| crystal | space group | system | theory | remark | result | expt. |
|---|---|---|---|---|---|---|
| 2H-niobium(IV) selenide | #194 | -1% strain applied along the [11-20] axis | vdW-DF3-opt1 | - | V/N 21.6 Å^3/atom | unstrained NbSe2 (P63/mmc): volume 21.44 Å³/atom (diffraction) |
| ZrICl | P1 | P1 order | rVV10 | doubtful | electron band mass 0.63 mₑ | - |
| strontium molybdenum trioxide | #74 | +1.6% biaxial (001) strain at constant perpendicular cell length | HSE03 | - | density of states N(E) averaged over approximately E_F ± 0.4 eV 0.340 states/eV per atom; E_strained − E_unstrained 8.692 meV per atom; mean biaxial stress (tension positive) 6.805 GPa | - |
| In6WO12 | R-3 | +0.75% biaxial strain in the (11-20) plane | CAM-B3LYP | - | calculated E_g (direct) 6.770 eV | - |
| Fe3Pt2Pd5 | P4/mmm | on the lattice of Fe3Pt2Ni5 | GGA-PBEsol | - | spin polarization near E_F -1.66 %; maximum site-projected spin moment 2.587 Bohr magnetons; orbital magnetic moment of the most magnetic element 0.052 Bohr magnetons | - |
| AuGeSb | #216 | +3% strain applied along the [110] axis | HSE | - | calculated energy band gap 0.00 eV | - |
| C3H9Br2IS | C2/c | at 4 GPa | r²SCAN | - | V/N 12.1 Å^3/atom | C3H9Br2IS (C2/c) at ambient pressure: volume 15.46 Å³/atom (293 K, diffraction) |
| CdPb2S5Sn2 | #166 | (0001) biaxial strain, ε = +1% | GGA-PBEsol | - | V/N 23.8 Å^3/atom | - |
| TaN | P-62m | - | rev-vdW-DF2 | - | V/N 11.3 Å^3/atom | volume 11.34 Å³/atom (diffraction) |
| Al2LaO6Sc | #164 | - | SevenNet-l3i5+D3(BJ) (machine-learned potential) | without LO-TO splitting | maximum zone-center phonon frequency (no LO-TO splitting) 796 cm-1 | - |
| MnTeS2 | R-3m | +1% biaxial strain in the (0001) plane | DFT-LDA | doubtful | MCA energy (positive for easy-axis anisotropy) -0.180 meV per atom | - |
| C5H4Cl2OS2 | #15 | - | SevenNet-0+D3(BJ) (machine-learned potential) | - | V/N 13.9 Å^3/atom | - |